Simulation summary

[N12] tetragonal magnesium bismuth oxide MgBi2O6 (space group P42/mnm, #136), +3% [001] uniaxial strain: volume = 12.8 Å³ per atom
[GGA-PBEsol] trigonal Ga5AlN2P4 (space group P3m1, #156), -0.8% isotropic strain within the (11-20) plane: volume = 17.0 Å³ per atom
[r²SCAN+rVV10] triclinic PdO2F2 (space group P-1, #2): volume = 12.2 Å³ per atom
[r²SCAN+rVV10] Y2SeS (space group R3m): volume = 22.5 Å³ per atom
[optB86b-vdW] BaLaPd2P2 (space group P-3m1), at 3 GPa: volume = 21.7 Å³ per atom
[r²SCAN] cubic Mg-Zr-Cu compound Mg3ZrCu4 (space group Im-3m, #229): volume = 15.9 Å³ per atom
[GGA-PBEsol] cotunnite HfO2, -3% [010] uniaxial strain: volume = 9.6 Å³ per atom; vs experiment: unstrained HfO2 (P21/c): volume 11.53 Å³/atom (diffraction)
[GGA-PBEsol] monoclinic BeZn4Se4Te (space group Cm, #8): volume = 22.2 Å³ per atom
[SevenNet-0+D3(BJ) (machine-learned potential)] monoclinic magnesium tin zinc oxide Mg4SnZnO6 (space group C2/m, #12): volume = 10.6 Å³ per atom
[HSE] cubic Rb-Na-Bi compound RbNa2Bi (space group Fm-3m, #225) (remark: doubtful: two programs disagree under PBEsol): volume = 32.3 Å³ per atom
[MS-B86bl] tetragonal iron aluminum silicide Fe2AlSi (space group P4/mmm, #123): volume = 10.9 Å³ per atom
[r²SCAN-L] hexagonal tungsten arsenide WAs2 (space group P63/mmc, #194): volume = 19.6 Å³ per atom